Pt2F5 [C2/c] by GGA-PBEsol → atomic volume 15 Å3/atom
tetragonal In5RhSc [P4/mmm, tetragonal] by r²SCAN → cell length a 4.576 Å, c 7.304 Å, density 7.838 g/cc, mean nearest-neighbor separation 2.851 Å, shortest In–neighbor distance in the first coordination shell 2.734 Å, maximum first-shell In–neighbour separation r_max 3.236 Å
Co4NiAl5 [P4/mmm] by MS1 (remark: doubtful: it includes the strain energy of another functional's geometry) → formation energy -0.7 eV atom⁻¹
Mn2Fe2Pt4Ni5 [Cm] by r²SCAN → cell length a 13.42 Å, b 3.732 Å, c 9.482 Å, density 12.80 g/cc, mean nearest-neighbor separation 2.496 Å, cell angle beta (conventional cell) 134.9 degrees
orthorhombic Re2TaWTe8 [Imm2, orthorhombic] by SG4 → theoretical band gap Eg 0.0 eV
tetragonal InPt4La2Si3 [P-4m2, tetragonal] by GGA-PBEsol → atomic volume 19 Å3/atom
Lu2S3 [Pnma], +1% uniaxial strain along [001] by PET-OMat-S (machine-learned potential) → E_strained − E_unstrained 0.462 meV atom⁻¹, uniaxial stress σ (positive in tension) 0.722 GPa
AlAg3 [Pm-3m] by GGA-PBEsol → c44 58.46 GPa, ν (Hill average) 0.371
ZrVMoN3 [I4mm] by r²SCAN (remark: doubtful: a missing or small moment may come from starting with too little spin, or none) → density 7.290 g/cc, mean nearest-neighbor separation 2.071 Å, cell length a 3.061 Å, c 13.62 Å, ⟨d⟩ from the V site to its 6 NNs 2.252 Å
rutile SnO2 [P42/mnm], +1.5% biaxial strain in the (100) plane by AM05 → atomic volume 12 Å3/atom [observed: unstrained SnO2 (P42/mnm): volume = 11.97 Å³/atom (diffraction)]
tetragonal PbCu2MgSe4 [I-4, tetragonal] by GGA-PBEsol → formation energy -0.4 eV atom⁻¹
cubic CdPd7 [Fm-3m, cubic], (110)-plane biaxial strain: -2.4% by r²SCAN → theoretical band gap Eg 0.0 eV
monoclinic C6HI2N3O6 [C2, monoclinic], at 1.5 gigapascals by rVV10 → atomic volume 14 Å3/atom
rhombohedral Mg2Sn2SeTe3 [R-3m, rhombohedral] by r²SCAN → density of states within about 0.2 eV of the Fermi energy 0.029 states/eV per atom
Sc2MnNi3 [Cmmm], +1.6% uniaxial strain along [001] by GGA-PBEsol → atomic volume 14 Å3/atom
Au2HgGeS4 [I-42m] by HSE → atomic volume 23 Å3/atom